DFT results

| compound | symmetry | system | functional | remark | result | lab value |
|---|---|---|---|---|---|---|
| rutile VO₂ | #136 | - | MACE-MPA-0 (machine-learned potential) | - | volume 10.3 Å³/atom | volume = 9.77 Å³/atom (diffraction) |
| ordered ZnSi₀.₅Ge₀.₅N₂ | #4 | - | LDA | doubtful: it includes the strain energy of another functional's geometry | formation energy -0.89 eV/atom | - |
| Na₃N | #191 | - | r2SCAN | - | density of states within about 0.4 eV of the Fermi level 0.105 states/eV per atom | - |
| SnSi2 | C2/m | - | r2SCAN | - | calculated band gap 0.45 eV | - |
| W₂Mo(010) surface | #69 | t_film = 11.1 Å | PBE | - | density of states within about 0.2 eV of the Fermi level 0.709 states/eV per atom | - |
| Cd5HgS6 | Pm | - | PBE0 | - | calculated band gap 2.48 eV | - |
| TlYS2 | R-3m | (11-20) surface, 7.9 Å film | LDA (VWN) | doubtful: it includes the strain energy of another functional's geometry | surface energy 0.77 J/m2 | - |
| In2GaP2Sb | P3m1 | neutral P vacancy (site 4 of 4), 36-atom cell | PBEsol | doubtful | net spin moment of the cell 0.097 μB; largest spin moment on one atom 0.012 μB | - |
| nickeline (NiAs) | #194 | (112̄0) face, t_film = 9.1 Å | PBE | - | surface energy 0.88 J/m2 | - |
| BN | P-6m2 | sheet, 1 layer | revPBE | - | electron affinity 1.10 eV | BN (cubic, F-43m): electron affinity = -0.3 eV |
| Ir₂Co₃ | #71 | - | BLYP | - | density of states within about 0.2 eV of the Fermi level 1.302 states/eV per atom; spin polarisation near the Fermi level -27.19 %; largest spin moment on one atom 1.613 μB | - |
| ordered Sc₀.₅In₀.₅N(112̄0) surface | #156 | t_film = 8.9 Å | B3LYP+D3(BJ)-ATM | - | electron affinity 2.76 eV | - |
| ordered InBr₀.₅I₀.₅(010) surface | #38 | t_film = 9.3 Å | r²SCAN+rVV10 | doubtful: it includes the strain energy of another functional's geometry | surface energy 0.23 J/m2 | - |
| ScSbSe₂Te | #160 | sheet, layer number N = 1 | PET-OMat-S+D3(BJ) (machine-learned potential) | - | cleavage energy 0.40 J/m2 | - |
| YSc₂N₃ | #71 | - | RPBE | doubtful: it includes the strain energy of another functional's geometry | formation energy -1.61 eV/atom | - |
| Pb₃Ti₂SnO₉ | #35 | neutral Sn_Pb defect (site 2 of 2), periodic cell with 30 atoms | PBE | - | mean outward shift of the defect site's first shell of neighbours 0.027 Å; largest shift of a host atom 0.191 Å | - |
| TaV₄WC₆ | #174 | - | PBE | - | density of states within about 0.4 eV of the Fermi level 0.843 states/eV per atom | - |
| ordered Sn₀.₅Si₀.₅O₂(110) surface | #20 | t_film = 15.3 Å | PW91 | doubtful: it includes the strain energy of another functional's geometry | surface energy 0.54 J/m2 | - |
| VTaO4 | Cmmm | (100) surface, 13.1 Å film | PBE | - | density of states within about 0.2 eV of the Fermi level 0.406 states/eV per atom; spin polarisation near the Fermi level 70.60 %; largest spin moment on one atom 1.861 μB | - |
| HfSTe | #186 | sheet, number of layers: 3 | PBE+D3(BJ) | - | work function 5.26 eV | - |
| ordered Sn₀.₂₅Si₀.₇₅ | #166 | neutral Snᵢ defect, periodic cell with 32 atoms | PBEsol | - | density of states within about 0.4 eV of the Fermi level 0.171 states/eV per atom | - |
| GeO | P4/nmm | - | HSEsol | - | calculated band gap 1.85 eV | - |
| ordered W₀.₅Mo₀.₅Se₀.₅Te₁.₅ | #156 | neutral W_Mo defect, 24-atom supercell, referenced to the pure elements | LDA | doubtful: it includes the strain energy of another functional's geometry | formation energy 0.49 eV | - |
| ordered MgHf₀.₅Ti₀.₅O₃ | #123 | - | MACE-MPA-0 (machine-learned potential) | - | volume 12.4 Å³/atom | - |